N12 gives Sr4GaSi3 (space group Pmm2) a volume of 26.9 Å³/atom.
LDA gives elemental silicon (space group Ia-3, no. 206) (+1.5% [110] uniaxial strain) a volume of 17.9 Å³/atom. Experimentally, unstrained Si (Ia-3) has a volume of 18.26 Å³/atom (diffraction).